DFT results

According to LDA, a neutral F vacancy in rock-salt cesium fluoride (F-rich case, periodic cell with 32 atoms) (remark: doubtful: it includes the strain energy of another functional's geometry) has a defect formation enthalpy ΔH_f of 6.4 eV.
According to PBE, Pt2SSe2Te (Cm) has a near-Fermi-level density of states (DOS, window half-width ≈ 0.2 eV) of 0.232 states/eV per atom.
According to HSE06+D3(BJ), the (010) surface plane of PbZnO2 (P21/m) (12.9 Å thick) (remark: doubtful: the cells may differ in a second way, such as a distortion that only some of them made, so their differences needn't come from the stated change) has a calculated band gap of 3.0 eV.
At the optB88-vdW level, Ta2O2F3 (C2/c) (remark: doubtful) shows a near-Fermi-level density of states (DOS, window half-width ≈ 0.4 eV) of 0.378 states/eV per atom.
According to PBE, the (100) surface plane of Zr2N (P42/mnm) (10.7 Å thick) has an electron work function of 2.5 eV.
According to PBE+D3(BJ), a sheet of WMoS4 (Pm) (1 layer) has a formation enthalpy of -0.9 eV/atom.
According to PBEsol, ZrNbO4 (P-4m2) (remark: doubtful) has a near-Fermi-level density of states (DOS, window half-width ≈ 0.4 eV) of 0.503 states/eV per atom.
According to r2SCAN, a neutral W vacancy (next to 8 Mo) in W4Mo3 (I4/mmm) (cell size N_atoms = 35) has a mean outward relaxation of the nearest neighbours around the defect of -0.012 Å and a maximum host-atom displacement of 0.023 Å.
At the SevenNet-l3i5 (machine-learned potential) level, Ta2NbSi6 (C222) shows a mean atomic volume of 15 Å3/atom.
At the PET-OMat-S (machine-learned potential) level, the (110) surface of CoNi3B2 (Fmm2) (3.6 Å film) shows an E_surf of 2.3 J/m2.
At the LDA level, the (110) surface plane of zinc-blende aluminium phosphide (F-43m) (7.8 Å thick) shows an ionisation energy of 5.9 eV.
According to r2SCAN, PbCd2SeTe2 (Cm) has a Cd–neighbour distance averaged over the 4 closest atoms of 2.819 Å.
At the GFN1-xTB (tight binding) level, zinc-blende AlAs (F-43m) shows a mean atomic volume of 22 Å3/atom. When AlAs (F-43m) is measured, the volume is 22.67 Å³/atom (diffraction).
According to SevenNet-l3i5 (machine-learned potential), the (11-20) surface of InAlPAs (R3m) (8.2 Å film) has an E_surf of 0.5 J/m2.
According to PBE+D3(BJ), an atomically thin sheet of HfZr2Se6 (P-31m) (2-layer) has a cleavage energy of 0.5 J/m2.
At the EAM (force field) level, Fe5PtNi4 (Pmmm) (remark: without LO-TO splitting) shows a highest phonon wavenumber at q = 0 (without LO–TO splitting) of 291 cm-1.
At the PBEsol level, the (010) surface plane of digold trioxide (Au2O3) (Fdd2) (9.6 Å thick) shows an electron affinity (EA) of 6.3 eV.
According to PBEsol, the (11-20) surface plane of ordered HgS0.5Se0.5 (P3m1) (8.5 Å thick) has an ionisation energy of 5.6 eV.
According to PBEsol, Ru substituting for Os in RbOs2O6 (I41/amd) (1 in 8) (remark: doubtful) has a ΔE_sub of 0.0 eV.
At the LDA level, a sheet of W4Se7S (R3m) (1 layer) shows a directionally averaged hole effective mass (harmonic mean) of 0.459 mₑ.
According to LDA, gamma-CuTi-type TiAg (remark: doubtful) has a near-Fermi-level density of states (DOS, window half-width ≈ 0.2 eV) of 0.512 states/eV per atom and a ⟨v_F⟩ of 3.510 10⁵ m/s.
At the PBEsol level, the (11-20) surface plane of NiFe (P-6m2) (3.7 Å thick) shows a near-Fermi-level density of states (DOS, window half-width ≈ 0.2 eV) of 1.290 states/eV per atom, a degree of spin polarisation around E_F of -77.36 % and a maximum local spin moment of 2.945 μ_B.
According to PBE, an atomically thin sheet of 1T-platinum diselenide (P-3m1) (3-layer) (remark: doubtful) has a near-Fermi-level density of states (DOS, window half-width ≈ 0.2 eV) of 0.175 states/eV per atom.
According to PBE, a Nb-for-Zr substitution in AuBe5-type ZrNi5 (substituted fraction x = 1/4) has a ΔE_sub of 0.7 eV.